First-principles data

[PBEsol] hcp Re (P63/mmc), +2.4% biaxial strain in the (0001) plane: density of states within about 0.2 eV of the Fermi level = 0.921 states/eV per atom, Drude plasma energy (mean over directions) = 7.210 eV, Drude plasma energy (in the basal plane) = 6.645 eV, Drude plasma energy (along c) = 8.223 eV, resistivity times mean free path, ρλ (mean over directions) = 5.935 10⁻¹⁶ Ω m², resistivity times mean free path, ρλ (in the basal plane) = 6.753 10⁻¹⁶ Ω m²
[PBEsol] Mo₃NbN₄ (P4/mmm, no. 123): lowest optical phonon at the zone centre (negative if imaginary) = -326.2 cm⁻¹
[r²SCAN] GaAl₂P₂As (I4̄m2, no. 119): calculated smallest direct gap = 2.062 eV
[MS2] Ag (Im3̄m, no. 229): mean Fermi velocity = 13.79 10⁵ m/s
[HSE06] rosiaite-type PbSb₂O₆: calculated band gap = 3.1 eV; vs experiment: optical gap 3.54 eV (taking the edge as indirect, at an unstated temperature, by diffuse reflectance, on a powder)
[PBEsol] GeSi₃ (P3m1, no. 156), -1.5% uniaxial strain along [0001], other dimensions held: energy relative to the unstrained cell = 2.991 meV/atom, uniaxial stress, positive in tension = -3.125 GPa
[r²SCAN] NiCu (I4₁/amd, no. 141): mean Fermi velocity = 2.130 10⁵ m/s
[PBEsol] half-Heusler NbRuSb (F-43m): volume = 19 Å³ per atom
[PBEsol] MgGeN₂ (R3̄m, no. 166): bulk modulus = 198 GPa
[PBEsol+D3] rock-salt InSe (Fm-3m): density of states within about 0.2 eV of the Fermi level = 0.462 states/eV per atom, mean Fermi velocity = 9.138 10⁵ m/s
[PET-OMAD-S (machine-learned potential)] BN (F-43m), at 4 GPa: volume = 6 Å³ per atom; vs experiment: BN (F-43m) at ambient pressure: volume 5.91 Å³/atom (diffraction)
[PBEsol] ZnTe (F-43m): shear modulus (Hill average) = 24.47 GPa, Young's modulus (Hill average) = 63.31 GPa, elastic constant C11 = 72.22 GPa, elastic constant C12 = 40.45 GPa, elastic constant C44 = 32.71 GPa, Poisson's ratio (Hill average) = 0.293; vs experiment: shear modulus 23.4 GPa, Young's modulus 61.1 GPa, C11 71.34 GPa (cubic, single crystal, 298 K), C12 40.78 GPa (cubic, single crystal, 298 K), C44 31.2 GPa (300 K), Poisson's ratio 0.31
[GFN1-xTB (tight binding)] zinc-blende BeTe, +0.5% uniaxial strain along [111]: volume = 21 Å³ per atom
[PBEsol] Al3AsSb2 (P3m1): transverse speed of sound in a polycrystal = 2.766 km/s, elastic Debye temperature = 305.1 K
[PBEsol] Hf₂TiZrN₄ (I4̄m2, no. 119): density of states within about 0.2 eV of the Fermi level = 0.349 states/eV per atom, shear modulus (Hill average) = 170.4 GPa, Young's modulus (Hill average) = 424.6 GPa, elastic constant C11 = 609.4 GPa, elastic constant C12 = 114.8 GPa, elastic constant C13 = 114.1 GPa
[PBEsol] PbNb2O6 (P-31m): bulk modulus = 102 GPa